DFT results

compound, symmetry, system, method, remark, result, experiment
Ag2HgGeSeS3, Cm, (010) surface, RPBE, relaxed again to a volume 11% larger than its try's, H adsorption energy (RPBE) 0.44 eV, -
Hf2NbGe2, P4/mbm, (111) surface, r2SCAN, -, surface formation energy 2.1 J/m^2, -
V5Ga2C3, R-3m, (0001) surface, r2SCAN, -, surface formation energy 2.4 J/m^2, -
Hf2Zr2O, No. 12, (100) facet, r2SCAN, -, surface formation energy 1.6 J/m^2, -
MgAg5Hg2, No. 55, -, r2SCAN, -, G-modulus 24 GPa; modulus of elasticity in tension 66 GPa, -
Cu2MgSnTe4, No. 121, (112) facet, r2SCAN, may be polar, surface formation energy 0.4 J/m^2, -
Rh3CuZn4, No. 139, -, r2SCAN, -, volumetric mass density 10.04 g/cc; formation energy with respect to competing phases -2 meV atom⁻¹; atomization energy per atom 3.66 eV per atom; electronic DOS g(EF) 0.25 per eV per atom, -
CaMnCl4, No. 13, -, r2SCAN+U+rVV10, -, volume per atom 24 Å^3/atom, -
VBr3, P-1, -, r2SCAN+U+rVV10, -, G-modulus 12 GPa; modulus of elasticity in tension 29 GPa, -
BeHgGe2P4, No. 82, -, r2SCAN, -, G-modulus 53 GPa; modulus of elasticity in tension 131 GPa, -
FeB-type LaCu, -, NM calculation, r2SCAN, -, volume per atom 25 Å^3/atom, -
BaLaBi2S6, P21/c, -, "the study of doping limits (r2SCAN+rVV10, against HSE06's band edges)", -, n-type doping limit below the conduction band minimum 0.18 eV; EF − EV at the p-type doping limit -0.23 eV, -
Ba3V2O7, No. 139, -, r2SCAN, -, G-modulus 63 GPa; modulus of elasticity in tension 163 GPa, -
Bi2NiO6, P42/mnm, -, r2SCAN+U, -, volume per atom 13 Å^3/atom, -
SrLa3Pt8, R3m, -, r2SCAN, -, bulk modulus B0 150 GPa, -
A15 Nb3Sn, No. 223, (110) facet, r2SCAN, -, surface formation energy 2.1 J/m^2, -
antiperovskite Nd3PbN, No. 221, -, r2SCAN, -, volume per atom 25 Å^3/atom, -
MnCo3Ga4, No. 123, (112) facet, RPBE, -, N adsorption energy (RPBE) 0.28 eV, -
Nb3V, No. 225, -, r2SCAN, -, formation energy per atom 0.0 eV per atom, -
BaMg2O3, No. 36, -, r2SCAN, -, G-modulus 37 GPa; modulus of elasticity in tension 98 GPa, -
CaLa2Sb2, No. 127, -, r2SCAN, -, net magnetization 0.0 μ_B/atom, -
Na2O, Fm-3m, -, r2SCAN, -, volume per atom 14 Å^3/atom, volume 14.25 Å³/atom (diffraction)
GaOF, No. 65, "ion: Cu, by: interstitial, directions: 1", "HSE06 (on a learned potential's structures, which DFT didn't relax again where its forces were small, with any size correction from that potential's own relaxations, and in HSE06's lattice)", -, lowest barrier to long-range interstitial Cu migration with the HSE06 hybrid functional 0.549 eV, -
LaNi4In6, No. 121, -, r2SCAN, -, volume per atom 20 Å^3/atom, -